Simulation summary

At the HSE06@PBE level, Pb2ZnI6 (P3m1) shows a theoretical direct band gap of 2.464 eV. At the HSE06@PBE level, RbAgO (I4/mmm) ((001)-plane biaxial strain: -1.5%) shows a theoretical direct band gap of 3.038 eV. According to HSE06@PBE, CsRbHfF6 (P3m1) (+1% uniaxial deformation along [11-20]) has a theoretical direct band gap of 9.196 eV. At the PBE level, HfWO5 (Pmn21) (-1% biaxial strain in the (100) plane) shows a theoretical direct band gap of 0.884 eV. At the HSEsol level, SrV2O6 (strontium metavanadate) (Fm-3m) (keeping the CaV2O6 lattice) shows a theoretical direct band gap of 0.837 eV. At the HSE06@PBE level, LiNbO2S (Cc) ((001)-plane biaxial strain: +1.5%) shows a theoretical direct band gap of 1.911 eV. According to HSE06@PBE, cubic perovskite lanthanum aluminate has a theoretical direct band gap of 5.347 eV. Measurements on LaAlO3 (perovskite, R-3c) find a band gap of 5.6 eV. According to HSE06@PBE, YAl7N8 (P4/mmm) (pressure: 4.5 GPa) (remark: doubtful: the step to a band edge, which was taken from another method's bands, may not hold here) has a theoretical direct band gap of 1.594 eV. According to PBE0+D3(BJ), InGa3Sb4 (R3m) has a theoretical direct band gap of 0.632 eV. Experimentally, Ga0.75In0.25Sb (alloy, F-43m) has a band gap of 0.5 eV (polycrystal, 300 K, electrical and optical). According to GW (G0W0 from PBE), BC2N (P2221) (+2% uniaxial deformation along [001]) has a theoretical direct band gap of 3.671 eV. At the HSE06@PBE level, Li2HgGeO4 (C2221) (+1.5% uniaxial deformation along [010]) shows a theoretical direct band gap of 2.982 eV. At the WC level, CsLaCl4 (R-3m) shows a theoretical direct band gap of 4.172 eV. According to GW (G0W0 from PBE), hexagonal lanthanum oxide (P-3m1) (+1.5% uniaxial deformation along [1-100]) has a theoretical direct band gap of 5.521 eV. In experiments on La2O3 (C-form, Ia-3), the optical gap is 5.6 eV (film, onset of strong absorption, UV absorption edge). At the PBE level, Zr3N4 (Fd-3m) shows a theoretical direct band gap of 0.754 eV. As measured, Zr3N4 (cubic (c-Zr3N4), I-43d) has a band gap of 1.6 eV. According to mBJ+SOC, BN (boron nitride) (F-43m) (pressure: 4.5 GPa) has a theoretical direct band gap of 10.31 eV. In experiments on BN (hexagonal (layered), P63/mmc), the smallest direct gap is 6.42 eV (film, 300 K, photocurrent excitation spectroscopy). At the PBE0@PBE level, NaLiO (P63/mmc) shows a theoretical direct band gap of 5.114 eV. At the HSE06@PBE level, HfZrSn2S8 (P3m1) shows a theoretical direct band gap of 2.571 eV. According to GW (G0W0 from PBEsol), cubic sodium tantalate (Pm-3m) (pressure: 16 GPa) has a theoretical direct band gap of 4.705 eV. Experiment gives NaTaO3 (perovskite, Pnma) at ambient pressure a band gap of 4.0 eV (approximate). According to GW (G0W0 from PBE), YGaInN3 (P3m1) has a theoretical direct band gap of 1.970 eV. According to GW (G0W0 from PBE), RbCdF3 (rubidium cadmium fluoride) (Pm-3m) (keeping the CsCdF3 lattice) has a theoretical direct band gap of 7.120 eV. At the LAK level, LaYSc2O6 (P-3m1) ((0001)-plane biaxial strain: -1.5%) shows a theoretical direct band gap of 3.774 eV. At the HSE06@PBE level, GaAlO3 (R-3) (+2.4% uniaxial deformation along [0001]) shows a theoretical direct band gap of 5.378 eV. Experimentally, GaAlO3 (alloy, R-3c) has a band gap of 6.45 eV (film, XPS energy-loss onset). According to HSE06@PBE, NaGaTe2 (I4/mcm) has a theoretical direct band gap of 0.842 eV. At the GW (G0W0 from PBEsol) level, SrTiO3 (Amm2) (-1% biaxial strain in the (010) plane) shows a theoretical direct band gap of 4.094 eV. As measured, unstrained SrTiO3 (Pm-3m) has a smallest direct gap of 3.85 eV (spectroscopic ellipsometry at room temperature).